{"compound": "lithium tungsten selenide (Li₂WSe₄)", "space_group": "I-42m", "method": "HSE06", "calculated bandgap [eV]": 2.06}
{"compound": "MnWO4", "space_group": "I41md", "method": "PBEsol", "calculated bandgap [eV]": 0.15}
{"compound": "KNaO", "space_group": "P4/nmm", "method": "PBE", "E_f [eV/atom]": -1.09}
{"compound": "calcium vanadium oxide (CaV₄O₅)", "space_group": "I4/m", "method": "r²SCAN", "E_f [eV/atom]": -2.39}
{"compound": "caesium hexafluorozirconate (Cs₂ZrF₆)", "space_group": "P-3m1", "method": "r2SCAN0", "net magnetic moment μ [μ_B/atom]": 0.00}
{"compound": "HfCuAl", "space_group": "Cmcm", "method": "r²SCAN", "E_f [eV/atom]": -0.40}
{"compound": "calcium selenide (Ca₈Se₇)", "space_group": "Fm-3m", "method": "r²SCAN", "net magnetic moment μ [μ_B/atom]": 0.00}
{"compound": "KCoAsO₄", "space_group": "R-3", "method": "r²SCAN", "net magnetic moment μ [μ_B/atom]": 0.00, "experimental value": "saturation moment per atom 0.3143 μB (powder, in a saturating field, 2 K, SQUID magnetisation)"}
{"compound": "Mn-Pt-Be-Ga compound MnPtBeGa", "space_group": "I-4m2", "method": "r²SCAN", "E_f [eV/atom]": -0.44}
{"compound": "BaSrAsI", "space_group": "P-3m1", "method": "DD-RSH-CAM with spin-orbit coupling", "calculated bandgap [eV]": 2.40}
{"compound": "rubidium lithium beryllium oxide (RbLiBe₂O₃)", "space_group": "Cmcm", "method": "r2SCAN+rVV10", "E_f [eV/atom]": -2.38}
{"compound": "copper beryllium sulfide (Cu₂Be₃S₅)", "space_group": "I-4m2", "method": "PBE", "crystal density [g/cm³]": 3.32, "energy above the convex hull of competing phases [meV/atom]": 32, "cohesive energy [eV/atom]": 4.05, "DOS at the Fermi level [per eV per atom]": 0.39}
{"compound": "MnV2O5", "space_group": "C2/c", "method": "r2SCAN+U", "E_f [eV/atom]": -2.36}
{"compound": "Sr₂SnGeO₆", "space_group": "R-3", "method": "HSE06", "calculated direct band gap [eV]": 3.07}
{"compound": "Lu-Ni compound Lu₇Ni₃", "space_group": "P6₃mc", "method": "PBE", "atomic volume [Å3/atom]": 23.2}
{"compound": "WRe2B", "space_group": "Pnma", "system": "no spin", "method": "r²SCAN", "E_f [eV/atom]": -0.24}
{"compound": "lithium manganese fluoride (Li₂MnF₄)", "space_group": "C2/m", "method": "r2SCAN+U", "E_f [eV/atom]": -3.05}
{"compound": "BiNiO3", "space_group": "R3", "method": "r²SCAN", "net magnetic moment μ [μ_B/atom]": 0.00}
{"compound": "Ba-Co-Ga compound BaCo₅Ga₆", "space_group": "P6/mmm", "method": "r²SCAN", "remark": "the magnetic order is undecided", "net magnetic moment μ [μ_B/atom]": 0.00}
{"compound": "Ca-Cu-In compound CaCuIn₂", "space_group": "Cmcm", "method": "r²SCAN", "E_f [eV/atom]": -0.41}
{"compound": "KSb(AsO₄)₂", "space_group": "P-3m1", "method": "PBE", "net magnetic moment μ [μ_B/atom]": 0.00}
{"compound": "Rb-Gd-Pt compound RbGdPt₄", "space_group": "F-43m", "method": "r²SCAN", "E_f [eV/atom]": -0.62}
{"compound": "stannite Cu₂CdSiTe₄", "method": "HSE06", "calculated bandgap [eV]": 1.29}
{"compound": "Cs2CaTiSe4", "space_group": "Fddd", "method": "PBE", "calculated bandgap [eV]": 1.85}